Calculated properties

- Pt2FePd (Imm2, No. 44): HSEsol average DOS within approximately ±0.2 eV of the Fermi level 0.405 states/eV per atom, spin polarization around the Fermi energy -36.37 %, maximum atom-resolved spin moment 3.687 μB
- LaFCl2 (R3m, No. 160): HSE06+BSE (remark: doubtful) lowest direct exciton binding energy 1.417 eV, spectral position of the lowest-energy bright exciton 4.726 eV, index of refraction at 589 nm (excitons included) 1.881
- Pb2SnSeTe2 (Immm, No. 71): DFT-PBEsol enthalpy of formation -0.4 eV/atom
- NaFeAlH6 (P312), +0.75% biaxial strain in the (0001) plane: B3LYP theoretical bandgap energy 3.5 eV
- K2LaNb5O15 (P4/mbm), -3.6% biaxial strain in the (001) plane: DFT-r2SCAN (remark: without LO-TO splitting) highest optical phonon frequency at Γ 996 cm⁻¹
- Pd2In3 (P-3m1), +2.4% biaxial strain in the (0001) plane: DFT-HSE06 theoretical bandgap energy 0.0 eV
- D03 Ni3Sn: OFR2 theoretical bandgap energy 0.0 eV; vs experiment: Ni3Sn (P63/mmc): band gap = 0 eV (a metal, no gap)
- Lu4ZrAg5 (P4/mmm, No. 123): DFT-PBEsol lowest optical phonon frequency at Γ (imaginary shown as negative) 37.46 cm⁻¹
- GdZnAsO (P4/nmm): DFT-PBEsol unit-cell edge length a 3.939 angstrom, c 8.783 angstrom, crystallographic density Dx 7.642 g cm⁻³, mean NN distance 2.404 angstrom; vs experiment: a = 3.976, c = 8.892 Å (single crystal, single-crystal X-ray diffraction)
- In3P2Sb (I4/mmm): MACE-MPA-0 (machine-learned potential) bulk modulus B0 62 GPa
- TaIrCo4 (F-43m, No. 216), (001) in-plane biaxial strain of +0.75%: HISS average DOS within approximately ±0.2 eV of the Fermi level 0.468 states/eV per atom, spin polarization around the Fermi energy -28.22 %, maximum atom-resolved spin moment 2.027 μB
- InSiGe2C3N (Pm, No. 6): HISS+SOC (remark: without LO-TO splitting) highest optical phonon frequency at Γ 840 cm⁻¹
- SrPtF6 (Fm-3m, No. 225): DFT-HSE06 (remark: doubtful) harmonic average of the effective mass of holes over crystal directions 6.004 m0
- hexagonal Cr2N, -0.8% uniaxial deformation along [0001]: optB86b-vdW average DOS within approximately ±0.2 eV of the Fermi level 1.055 states/eV per atom
- PdAl2 (Fm-3m, No. 225), (110) in-plane biaxial strain of -0.5%: SevenNet-l3i5 (machine-learned potential) total energy per atom referenced to zero strain 0.201 meV atom⁻¹, average of the two in-plane principal stresses (tension taken as positive) -0.389 GPa
- MgCdTeSe (P4/mmm, No. 123): MS-B86bl (remark: doubtful: it includes the strain energy of another functional's geometry) enthalpy of formation -0.6 eV/atom